Benchmark for Rb2In2(Te4O10)(TeO3)2 (P-1)

### Volume
| source | value | notes |
|---|---|---|
| revTPSS | 17.88 Å³/atom | calculated |
| PBE0 | 18.1 Å³/atom | calculated |
| hybrid DFT (HSE06) | 18.13 Å³/atom | calculated |
| DFT-PBEsol | 17.33 Å³/atom | calculated |
| optB86b-vdW | 17.3 Å³/atom | calculated |
| DFT (r2SCAN) | 17.76 Å³/atom | calculated |
| DFT-PBE | 18.54 Å³/atom | calculated |
| HSE06+D3 | 16.93 Å³/atom | calculated |
| vdW-DF-cx | 17.2 Å³/atom | calculated |
| r2SCAN+rVV10 | 17.19 Å³/atom | calculated |
| DFT (LDA) | 16.4 Å³/atom | calculated |
| r2SCAN+D4 | 17.38 Å³/atom | calculated |
| AM05 | 17.93 Å³/atom | calculated |
| LAK | 18.11 Å³/atom | calculated |
| experiment | 17.27 Å³/atom | 298 K, diffraction |